crystal	symmetry	case	lab value	theory	remark	volume [Å³/atom]
Au2ZnSiSe4	I-4, No. 82	-	-	HSE06	-	23.9
calcium indate	Fd-3m, No. 227	-	-	SevenNet-0 (machine-learned potential)	-	14.8
magnesium selenate	I-4, No. 82	-	-	BLYP	-	19.1
Ca2GeAl	Cmcm, No. 63	-	-	r2SCAN+D3(BJ)-ATM	-	23.3
Hf2Pd3Ag	P4mm, No. 99	-	-	HSEsol	-	16.8
ZnAt2	P42/nmc, No. 137	-	-	r2SCAN+D4+SOC	-	40.2
NiGaAs	P4/nmm	-	-	SevenNet-l3i5 (machine-learned potential)	-	15.4
Ag3VTe4	P-43m, No. 215	under biaxial strain of -1% in the (110) plane	-	r2SCAN	-	32.6
Ti6IrSb	Pm-3, No. 200	-	-	r2SCAN+SOC	-	16.5
ordered Mg0.25Cd0.75Se	P3m1, No. 156	-	-	r2SCAN	-	28.2
BaCu4As2	Cmmm, No. 65	-	BaCu4As2 (R-3m): volume 18.09 Å³/atom (diffraction)	HSE06	-	18.9
La2NiZn	Amm2	-	-	PET-OMat-S (machine-learned potential)	-	25.4
L12 ZrPt3	-	-	volume 15.88 Å³/atom (diffraction)	LDA	-	15.6
LiSr2AsO	P4/mmm	-	-	PBEsol+D3(BJ)	-	20.0
Cs2PbCl2At2	I4/mmm	at 3 GPa	-	r2SCAN	-	39.6
YZrNb2Ge2	P4mm	-	-	PET-MAD-S 1.6 (machine-learned potential)	-	20.1
Nb6InSn	Pm-3, No. 200	-2% uniaxial strain parallel to [001]	-	PBEsol	-	18.1
ordered HgGa0.5Al0.5	C2/m, No. 12	-	-	HSE03	-	21.0
HfSH2	R3m, No. 160	-	-	r2SCAN	-	10.9
Pb3ZnS4	Amm2, No. 38	-	-	LDA	-	22.3
Sr2SCl2	P-3m1, No. 164	-	-	r2SCAN+D3(BJ)	doubtful: it relaxed to a cell whose proportions differ from the given one's by over 8%	28.3
Pb3SnSe4	P4/mmm	-	-	r2SCAN	-	29.0
ordered CsCl0.2I0.8	Immm, No. 71	-	-	PBEsol	-	52.6
W2MoSi	P42/mmc, No. 131	-	-	PET-OMAD-S (machine-learned potential)	-	14.6